First-principles data

When the (001) surface of LiAgF4 [P21/c] (4.0 Å film) is calculated with PBEsol, the calculated minimum vertical band gap is 1.692 eV.

When the (11-20) surface of CaMgTe2 [P3m1] (9.5 Å film) is calculated with LAK, the calculated minimum vertical band gap is 3.063 eV.

When the (11-20) trigonal Mg2ZnO3 surface [P-3m1] (film 4.5 angstroms in thickness) is calculated with HSE06, the calculated minimum vertical band gap is 1.948 eV.

As measured, bulk Si (diamond, Fd-3m) has a smallest direct gap of 3.4 eV (approximate). We ran PBEsol on the (111) surface of diamond cubic Si [Fd-3m] (9.4 Å film, hydrogen-capped) and found that its calculated minimum vertical band gap is 1.754 eV.

When Mg4SSe3 [R3m] is calculated with LDA, the calculated minimum vertical band gap is 2.571 eV.

When trigonal CdZn2S2Se [P3m1] is calculated with vdW-DF, the calculated minimum vertical band gap is 0.966 eV.

We ran PBE on LaAgOS [P4/nmm] and found that its calculated minimum vertical band gap is 1.433 eV.

When monoclinic indium orthoniobate (InNbO4) [P2/c] is calculated with PBE0@PBE, the calculated minimum vertical band gap is 5.877 eV.

We ran HSE06@PBE on a (0001) film of silicon(IV) oxide (SiO2) (≈7 Å thick, O → S substitution at the outermost O sites) and found that its calculated minimum vertical band gap is 4.081 eV.

When the (11-20) trigonal SrCaCu2Sb2 surface [P-3m1] (film 9.0 angstroms in thickness) is calculated with PBE, the calculated minimum vertical band gap is 0.474 eV.

When the (11-20) rhombohedral KYS2 surface [R-3m] (film 8.1 angstroms in thickness) is calculated with r2SCAN, the calculated minimum vertical band gap is 2.909 eV.

Measurements on NaBiS2 (alloy, Fm-3m) find a band gap of 1.4 eV (nanostructure, optical absorption). We ran HSE06 on the (11-20) facet of rhombohedral sodium bismuth disulfide (NaBiS2) [R-3m] (film 16.1 angstroms in thickness) and found that its calculated minimum vertical band gap is 2.230 eV.

When the (1 0 0) orthorhombic Cd3Se2S surface [Imm2] (film 4.3 angstroms in thickness) is calculated with PBE, the calculated minimum vertical band gap is 1.933 eV.

When a (010) film of K2Au2GeSe4 (ca. 10 Å thick, in the ordered crystal's own setting) is calculated with HSE06@PBE, the calculated minimum vertical band gap is 2.308 eV.

We ran PBEsol on the (1 1 0) cubic KNaSe surface [F-43m] (film 10.3 angstroms in thickness) and found that its calculated minimum vertical band gap is 2.005 eV.

We ran PBEsol on the (11-20) surface of α-LiAlO2 [R-3m] (5.7 Å film) and found that its calculated minimum vertical band gap is 3.511 eV.

When the (11-20) trigonal TlAlPAs surface [P3m1] (film 10.3 angstroms in thickness) is calculated with r2SCAN, the calculated minimum vertical band gap is 1.029 eV.

We ran HSEsol on the (0 1 0) monoclinic In2GaAsP2 surface [Cc] (film 12.3 angstroms in thickness) and found that its calculated minimum vertical band gap is 1.767 eV.

When a (110) film of BP (about 10 Å thick) is calculated with HSE06@PBE, the calculated minimum vertical band gap is 2.371 eV.

When rhombohedral SnPS3 [R-3] is calculated with HSE06@PBE, the calculated minimum vertical band gap is 2.358 eV.

Measurements on bulk GaAs (zincblende, F-43m) find a band gap of 1.42 eV (298 K). When the (10-10) wurtzite gallium monoarsenide surface [P6_3mc] (film 13.7 angstroms in thickness) is calculated with RPBE+D3, the calculated minimum vertical band gap is 0.987 eV.

When ZnTe (P63mc) is measured, the band gap is 2.3 eV (nanostructure, micro-photoluminescence of single nanowires at room temperature). When hexagonal zinc telluride [P6_3mc] is calculated with WC, the calculated minimum vertical band gap is 1.012 eV.

We ran PBEsol on the (11-20) rhombohedral HgCdSTe surface [R3m] (film 8.9 angstroms in thickness) and found that its calculated minimum vertical band gap is 1.268 eV.

When AlP (F-43m) is measured, the smallest direct gap is 3.62 eV (experimental value from Madelung's handbook). When zinc-blende AlP [F-43m] is calculated with PBE, the calculated minimum vertical band gap is 3.093 eV.

We ran HSE06@PBE on the (0 1 0) facet of orthorhombic aluminum orthoniobate (AlNbO4) [Cmmm] (film 6.5 angstroms in thickness) and found that its calculated minimum vertical band gap is 4.930 eV.

As measured, bulk Ga2O3 (α (corundum), R-3c) has a smallest direct gap of 5.3 eV. When the (0001) corundum-type gallium sesquioxide surface (film 6.7 angstroms in thickness) is calculated with PBEsol, the calculated minimum vertical band gap is 3.172 eV.

In experiments on bulk Hf2SSe3 (alloy, P-3m1), the band gap is 1.35 eV (300 K, optical absorption edge). When a sheet of monoclinic Hf2SSe3 [Pm] (thickness of 3 layers) is calculated with HSE06@PBE, the calculated minimum vertical band gap is 1.454 eV.

When a sheet of monoclinic SnSSe [Cm] (thickness of 2 layers) is calculated with optB88-vdW, the calculated minimum vertical band gap is 0.782 eV.

When the (0 1 0) orthorhombic Li3AuS2 surface [Ibam] (film 16.9 angstroms in thickness) is calculated with GLLB-SC, the calculated minimum vertical band gap is 4.327 eV.

In experiments on bulk ZrO2 (monoclinic, P21/c), the smallest direct gap is 5.3 eV (electron energy loss spectroscopy). We ran PBE0@PBE on the (0 1 0) facet of orthorhombic zirconium(IV) oxide (ZrO2) [Pnma] (film 6.8 angstroms in thickness) and found that its calculated minimum vertical band gap is 6.105 eV.

We ran PBE+D3(BJ) on the (010) surface of InGa3P4 [Cm] (7.8 Å film) and found that its calculated minimum vertical band gap is 1.690 eV.

When the (1 1 0) cubic TlBi surface [F-43m] (film 5.0 angstroms in thickness) is calculated with PBE, the calculated minimum vertical band gap is 0.720 eV.